Calculated properties

* WMoS2Te2 [Cm, no. 8], free-standing 2D crystal, 1-layer slab: LDA (remark: doubtful) mean electron effective mass 0.63 electron masses
* NaLiI6O16 [P-4, no. 81], neutral vacancy on the oxygen sublattice (V_O) (site 4 of 4), 24 atoms per supercell, pure elements as reference: r2SCAN (remark: doubtful: it includes the strain energy of another functional's geometry) formation energy 2.1 eV
* C15 ZrV2 [Fd-3m, no. 227], neutral vanadium antisite on the zirconium site, periodic cell with 24 atoms: PBEsol density of states within about 0.4 eV of the Fermi level 1.762 states/eV per atom
* ordered InSe0.75S0.25 [R3m, no. 160]: r2SCAN+rVV10 hole mass (harmonic mean over directions) 0.230 m_e
* SnGeSb4Te8 [Cm, no. 8]: PBE+D3(BJ) volume 31 Å³ per atom
* lanthanum oxyiodide [P4/nmm, no. 129], free-standing 2D crystal, 2-layer stack: HSE06 computed smallest direct gap 4.669 eV [lab value: bulk LaOI (P4/nmm): band gap 4.82 eV (powder, diffuse reflectance)]
* MnNiAl [P63/mmc, no. 194]: SevenNet-l3i5 (machine-learned potential) bulk modulus 141 GPa
* Na3Ba2SrP3 [Amm2, no. 38]: r2SCAN+SOC formation energy -1.0 eV per atom
* Ag3Cd [P63/mmc], (0001) surface, 9.6 Å film: PBEsol computed band gap 0.0 eV
* CrTiZrN3 [Imm2, no. 44]: MACE-MPA-0 (machine-learned potential) (remark: without LO-TO splitting) highest zone-center phonon frequency 497 cm⁻¹
* Co3Pd(100) surface [Imm2, no. 44], film 3.9 angstroms in thickness: PBE work function 4.2 eV
* VSn2MoO8 [Imm2, no. 44]: LDA density of states within about 0.4 eV of the Fermi level 0.412 states/eV per atom, spin polarisation near the Fermi level 47.74 %, largest spin moment on one atom 1.303 μB, energy of mixing from V3MoO8 and Sn3MoO8 in the Immm structure 42.01 meV/atom
* Au3Cu [Pm-3m], Ni substituting for Cu, 1 in 8: PBEsol lattice constant a 3.971 Å, mean distance from the doped site to its 12 nearest neighbours 2.800 Å, change in volume per atom -0.257 %
* NaBiS2 [R-3m], (11-20) surface, 16.3 Å film: r2SCAN computed band gap 1.9 eV [lab value: NaBiS2 (alloy, Fm-3m): band gap 1.4 eV (nanostructure, optical absorption)]
* cupric oxide [P42/mmc, no. 131], neutral nitrogen interstitial (N_i), copper-rich, 32 atoms/cell: PBE (remark: doubtful: it includes the strain energy of another functional's geometry) formation energy 2.9 eV
* ordered GaSe0.5S0.5, neutral selenium antisite on the sulfur site (Se_S) in a sheet, periodic cell with 48 atoms: AM05 computed widest gap near the Fermi level 1.866 eV, computed gap between filled and empty levels 1.866 eV
* Si2CGe [P3m1], neutral Si-on-Ge antisite (site 1 of 2), 32-atom cell: PBEsol mean outward shift of the defect site's first shell of neighbours -0.036 Å, largest shift of a host atom 0.073 Å
* orthorhombic tridymite (silica) [C2221, no. 20]: PBEsol formation energy -2.9 eV per atom [lab value: SiO2 (phase not stated): formation enthalpy -910.9 kJ/mol (298.15 K, solid)]
* PbZrS3(010) surface [Pnma, no. 62], film 7.4 angstroms in thickness: LDA mean distance to the nearest neighbour 2.450 Å, distance between the film's outermost nuclei 6.194 Å, shortest distance between two atoms 2.352 Å
* TiMo2IrO8 [P2/m, no. 10]: MACE-MPA-0 (machine-learned potential) shear modulus (Hill average) 67.22 GPa, Young's modulus (Hill average) 181.7 GPa, highest zone-centre vibration of the computed cell 658.5 cm⁻¹
* Al3PAs2 [P3m1, no. 156], germanium-for-phosphorus substitution (Ge_P), in-plane biaxial strain of +1.2%, (0001) orientation (pseudocubic {111}), 1-in-4 substitution: PBE+D3 (remark: doubtful) net spin moment of the cell 0.005 μB, largest spin moment on one atom 0.001 μB
* magnesium chloride [Pmma, no. 51], free-standing 2D crystal, 3-layer stack: PET-MAD-S 1.6+D3(BJ) (machine-learned potential) cleavage energy 0.2 J/m²
* Ru4IrCu3Al6 [Amm2, no. 38], tin-for-aluminum substitution (Sn_Al) (site 2 of 6), doped with 8.33% tin: r2SCAN density of states within about 0.4 eV of the Fermi level 0.458 states/eV per atom
* TaP4(001) surface [C2/c, no. 15], film 5.5 angstroms in thickness: MACE-MPA-0 (machine-learned potential) surface energy 0.8 J/m²
* ordered In0.5Ga0.5Se [Cm, no. 8], free-standing 2D crystal, 2-layer stack: PBE+D3(BJ) hole mass (harmonic mean over directions) 1.700 m_e
* GeSi3C3Sn [P3m1]: PBE formation energy 0.4 eV per atom
* Ta2NbP3, (10-10) film, about 10 Å thick ({11-20} on the underlying hexagonal axes), with Mo for the outermost Ta: LDA density of states within about 0.2 eV of the Fermi level 0.588 states/eV per atom
* Hf2ZrNbN4 [Cmmm, no. 65], neutral carbon interstitial (C_i), periodic cell with 32 atoms: rev-vdW-DF2 density of states within about 0.4 eV of the Fermi level 0.320 states/eV per atom
* marcasite-type OsP2 [Pnnm]: PET-OMat-S (machine-learned potential) volume 15 Å³ per atom [lab value: volume 14.45 Å³/atom (120 K, diffraction)]
* yttrium orthoaluminate [Imma, no. 74], lanthanum-for-yttrium substitution (La_Y), 1/8 substitution: PBEsol substitution energy 0.2 eV
* NbWSe2Te2 [P3m1, no. 156], antimony-for-tellurium substitution (Sb_Te) (next to 3 Nb), 1/8 substitution: vdW-DF density of states within about 0.4 eV of the Fermi level 0.444 states/eV per atom
* zinc-blende ZnSe [F-43m], (110) surface, 6.0 Å film: PBEsol computed smallest direct gap 1.961 eV [lab value: bulk ZnSe (sphalerite, F-43m): band gap 2.58 eV (at Γ)]